DFT results

SevenNet-0 (machine-learned potential) gives ErGdB3C2 (Pmmm, orthorhombic) (2/2 SL) a heat of formation of -0.57 eV atom⁻¹.

DFT-r2SCAN predicts that PbPt4Y2Ge (P-3m1, trigonal) (1/1 SL) has a heat of formation of -0.93 eV atom⁻¹.

MACE-MPA-0 (machine-learned potential) predicts that MgCo2Zn3Sn2 (P3m1) has a heat of formation of -0.04 eV atom⁻¹.

DFT-r2SCAN gives Cu10AlIn (P-62m) (1 + 1 superlattice) a heat of formation of -0.05 eV atom⁻¹.

MACE-MPA-0 (machine-learned potential) gives Pt2CrV (P4/mmm, tetragonal) (1/1 SL) a heat of formation of -0.37 eV atom⁻¹.

DFT-HSE06 predicts that AgCuAs2S2 (P21/c, monoclinic) (2/2 SL) (remark: doubtful: it includes the strain energy of another functional's geometry) has a heat of formation of -0.18 eV atom⁻¹.

DFT (LDA) gives PdPtSi (P4/nmm, tetragonal) (remark: doubtful: it includes the strain energy of another functional's geometry) a heat of formation of -0.63 eV atom⁻¹.

r2SCAN+rVV10 gives Ga3Al3Pd4 (P2/m, monoclinic) (1/1 SL) (remark: doubtful: it includes the strain energy of another functional's geometry) a heat of formation of -0.67 eV atom⁻¹.

MACE-MPA-0 (machine-learned potential) predicts that AgCuCaSr3Sb2 (Pmm2, orthorhombic) (1/1 SL) has a heat of formation of -0.61 eV atom⁻¹.

SevenNet-l3i5 (machine-learned potential) gives Zn2VSe4 (I-4) a heat of formation of -0.58 eV atom⁻¹.

RPA@r2SCAN gives Co3ScB2 (P6/mmm, hexagonal) (remark: doubtful: it includes the strain energy of another functional's geometry) a heat of formation of -0.43 eV atom⁻¹.

PET-OMat-S (machine-learned potential) gives InCo2Cr Heusler alloy a heat of formation of 0.20 eV atom⁻¹.

DFT-r2SCAN predicts that ZnIrVMg (F-43m, cubic) has a heat of formation of -0.32 eV atom⁻¹.

DFT-r2SCAN gives Sr2BiBr (R-3m) a heat of formation of -1.64 eV atom⁻¹.

DFT-PBEsol gives Al2AuAgS4 (P3m1, trigonal) (1/1 SL) a heat of formation of -0.67 eV atom⁻¹.

DFT-HSE06 gives Cu4MoNbTi6 (Pmmm, orthorhombic) (1/1 SL) (remark: doubtful: it includes the strain energy of another functional's geometry) a heat of formation of 0.03 eV atom⁻¹.

DFT-PBEsol predicts that Co2FeAl (Fm-3m) has a heat of formation of -0.35 eV atom⁻¹. Experimentally, Co2FeAl (alloy, Pm-3m) has a formation enthalpy of -90 kJ/mol (298 K, high-temperature direct synthesis calorimetry).

DFT-PBEsol predicts that Sc2SbS (R-3m, rhombohedral) has a heat of formation of -1.46 eV atom⁻¹.

PET-MAD-S 1.6 (machine-learned potential) gives La2CuAuIn2Ga4 (Pmm2) (1 + 1 superlattice) a heat of formation of -0.62 eV atom⁻¹.

PET-MAD-S 1.6 (machine-learned potential) gives In2Cd2AuRh (P4/mmm, tetragonal) (4/4 SL) a heat of formation of -0.24 eV atom⁻¹.

DFT-r2SCAN predicts that Cd3Y (Fm-3m, cubic) (remark: doubtful: it includes the strain energy of another functional's geometry) has a heat of formation of -0.31 eV atom⁻¹.

SevenNet-0 (machine-learned potential) gives zincblende cobalt mononitride a heat of formation of 0.08 eV atom⁻¹.

DFT-PBEsol gives WTaHf2Si2 (Pmn21, orthorhombic) (2/2 SL) a heat of formation of -0.74 eV atom⁻¹.

DFT-r2SCAN predicts that monoclinic copper germanium sulfide (Cc, monoclinic) (remark: doubtful: it includes the strain energy of another functional's geometry) has a heat of formation of -0.42 eV atom⁻¹. Measurements on it find a formation enthalpy of -214 kJ/mol (by electromotive force measurements).